First-principles data

Sr2HfNbSe6 (space group P4/mmm, tetragonal); r2SCAN; V/N: 27.0 Å³ per atom
Ag2SbAsSe4 (space group Imma, orthorhombic); N12; V/N: 22.0 Å³ per atom
C2H7N3O2 (space group P-1, triclinic), +2.4% biaxial strain parallel to (010); rVV10; V/N: 8.0 Å³ per atom; vs measured: unstrained C2H7N3O2 (P-1): volume = 7.98 Å³/atom (293 K, diffraction)
InCuSb (space group F-43m, cubic); r2SCAN; V/N: 22.2 Å³ per atom
Cd3BN3 (space group P4/mmm, tetragonal); OFR2; V/N: 13.4 Å³ per atom
MnRuZn4 (space group Immm); PBEsol (remark: not the ground state); V/N: 13.3 Å³ per atom
Cu4Ge2SeSTe4 (space group Cm, monoclinic); HSE06; V/N: 24.6 Å³ per atom
Sr2Au4AgSn3 (space group P-4m2, tetragonal); PET-OMat-S (machine-learned potential); V/N: 25.4 Å³ per atom
Sr2PtAl (space group R3m); PET-OMat-S (machine-learned potential); V/N: 34.3 Å³ per atom
C10H8ClNO2S (space group P-1, triclinic); r²SCAN+D3(BJ); V/N: 11.4 Å³ per atom
C5H7N11O6 (space group P-1, triclinic), pressure: 1 GPa; PET-OMAD-S+D3(BJ) (machine-learned potential); V/N: 9.2 Å³ per atom; vs measured: C5H7N11O6 (P-1) at ambient pressure: volume = 9.97 Å³/atom (150 K, diffraction)
TiPdGe (space group P-62m), -1% uniaxial strain along [1-100]; r2SCAN; V/N: 15.5 Å³ per atom; vs measured: unstrained TiPdGe (P-62m): volume = 15.52 Å³/atom (293 K, diffraction)
Y4GeBiSe2 (space group Imma, orthorhombic), pressure: 0.5 GPa; PBEsol; V/N: 25.2 Å³ per atom
Sr4ZnO5 (space group I4, tetragonal); rigid-ion Morse (force field); V/N: 15.6 Å³ per atom
RbLiH2Br2Cl2 (space group C2, monoclinic), C2 atomic arrangement with 67% mixed pairs; r2SCAN; V/N: 25.5 Å³ per atom
Sn4Se3Te (space group Cmmm), -2.4% biaxial strain in the (010) plane; PET-OMat-S (machine-learned potential); V/N: 27.8 Å³ per atom